## L12 LaPb3
HSE06 results
calculated bandgap: 0.00 eV
experimental value: band gap = 0 eV (a metal, no gap)

## Mg2Si [Fm-3m], +1% uniaxial strain along [111]
r2SCAN0 results
calculated bandgap: 1.33 eV
experimental value: unstrained Mg2Si (antifluorite, Fm-3m): band gap = 0.77 eV (0 K, indirect)

## KNa2As [R3m]
WC results
calculated bandgap: 0.00 eV

## Al4GaP4As [Imm2]
DD-r2SCANH results
calculated bandgap: 2.44 eV

## B1 indium mononitride
HSE12+SOC results
calculated bandgap: 1.48 eV
experimental value: InN (P63mc): band gap = 0.67 eV

## HfMoWC2 [R3m], keeping the HfTiWC2 lattice
HSEsol results
calculated bandgap: 0.00 eV

## Hf2In2N [R-3m], P = 4 GPa
HSE12 results
calculated bandgap: 0.00 eV

## CMn2 [P-3m1]
PBEsol results
calculated bandgap: 0.00 eV

## BaSrZnCd3Al2Si2 [P1]
HSE06 results
calculated bandgap: 0.00 eV

## La6As2SbP3 [C2/m]
HSE06 results
calculated bandgap: 0.00 eV

## silicon(IV) fluoride [I-43m], P = 8 GPa
HSE06+D3 results
calculated bandgap: 10.46 eV

## Zn2SnSe3S [Cm]
evGW0@PBEsol results
calculated bandgap: 2.34 eV

## MgZnPtO4 [Imma]
HSE06 results
calculated bandgap: 2.70 eV

## YCuSe2 [R-3m]
HSE06 results
calculated bandgap: 2.63 eV

## AlPO4 [P21]
HISS+SOC results
calculated bandgap: 8.31 eV
experimental value: AlPO4 (phase not stated): optical gap = 8.1 eV

## ScIn3Se4Te2 [Cm]
HSE06+D3(BJ) results
calculated bandgap: 0.49 eV